Calculated properties

rVV10 predicts that the nickel selenide NiSe2 (space group P-3m1, No. 164) has a volume per atom of 19 Å^3/atom. In experiments on NiSe2 (Pa-3), the volume is 17.65 Å³/atom (diffraction).
AM05 predicts that CuYSn intermetallic (space group P6_3mc, No. 186) has an electronic density of states near the Fermi level (within about 0.2 eV) of 0.171 states/eV per atom.
DFT-HSE06 predicts that Nb2Mo4IrPt (space group Pmmm) (remark: doubtful: it includes the strain energy of another functional's geometry) has a ΔHf of -0.2 eV/atom.
MACE-MPA-0 (machine-learned potential) gives the copper tin silicide Cu8SnSi (space group P4/m, No. 83) an isotropic shear modulus μ (Hill approximation) of 38.55 GPa, a Young's modulus (Voigt–Reuss–Hill average) of 105.0 GPa, a largest normal-mode wavenumber at the simulation cell's Brillouin-zone center of 276.5 cm⁻¹, a mixing energy relative to Cu4Si and Cu4Sn in the I4/m structure of 4.335 meV/atom, a Voigt-Reuss-Hill Poisson ratio ν_VRH of 0.362 and a polycrystalline longitudinal sound velocity of 4.595 km s⁻¹.
DFT-r2SCAN predicts that L12 HfIr3 (shear strain of +1.5% between the [001] and [110] directions) has an electronic density of states near the Fermi level (within about 0.2 eV) of 0.664 states/eV per atom, an average band velocity magnitude at EF of 5.063 10⁵ m/s, an elastic strain energy of 2.415 meV/atom and a stress in shear of 3.348 GPa.
DFT-PBEsol gives Ta4CuAgAl6 intermetallic (space group C2/m, No. 12) a volume per atom of 16 Å^3/atom.
DFT-HSE06 gives LaLuScAu3 intermetallic (space group I4/mmm, No. 139) a ΔHf of -0.8 eV/atom.
DFT-PBEsol gives Ca3W2N6 (space group I4/mmm) an elastic constant C33 of 211.2 GPa, an elastic constant C44 of 51.14 GPa, a Voigt-Reuss-Hill Poisson ratio ν_VRH of 0.297, a polycrystalline longitudinal sound velocity of 6.140 km s⁻¹, a transverse acoustic velocity vT in polycrystalline form of 3.300 km s⁻¹ and a Debye temperature (elastic) of 462.9 K.
DFT-r2SCAN gives Pb2Hg4STe5 (space group P3m1) a ρ of 7.054 g cm⁻³, an avg. NN distance rNN of 2.861 angstrom, a unit-cell edge length a of 4.573 angstrom, a unit-cell parameter c of 24.52 angstrom and a ⟨d⟩ from the Pb site to its 4 NNs of 3.105 angstrom.
PBEsol+D3(BJ) gives the barium aluminum silicide Ba2AlSi (space group Amm2, No. 38) (remark: doubtful: it includes the strain energy of another functional's geometry) a ΔHf of -0.3 eV/atom.
PBEsol+D3 gives AgGaSeTe (space group Cc) (at 1.5 GPa) (remark: doubtful: this method may have relaxed the cell to another structure than the given one) a volume per atom of 26 Å^3/atom.
DFT-HSE06 gives PdAgCu intermetallic (space group P3m1, No. 156) a volume per atom of 15 Å^3/atom.
Stillinger-Weber (force field) gives Cd5ZnS2Te4 (space group P3m1) (remark: without LO-TO splitting) a highest phonon wavenumber at q = 0 (without LO–TO splitting) of 400 cm⁻¹.
DFT-r2SCAN predicts that TaZn3 (space group P-6m2) has a ρ of 10.12 g cm⁻³, an avg. NN distance rNN of 2.713 angstrom, a unit-cell edge length a of 2.840 angstrom, a unit-cell parameter c of 8.853 angstrom and a ⟨d⟩ from the Zn site to its 12 NNs of 2.784 angstrom.
DFT-PBEsol gives W2MnCo3Ga2 intermetallic (space group I4mm, No. 107) a Voigt-Reuss-Hill Poisson ratio ν_VRH of 0.305, a polycrystalline longitudinal sound velocity of 5.471 km s⁻¹, a transverse acoustic velocity vT in polycrystalline form of 2.900 km s⁻¹ and a Debye temperature (elastic) of 418.8 K.
DFT-PBEsol predicts that Ca2AuCu (space group P4/mmm) has an electrical resistivity at 300 K of 12 micro-ohm cm.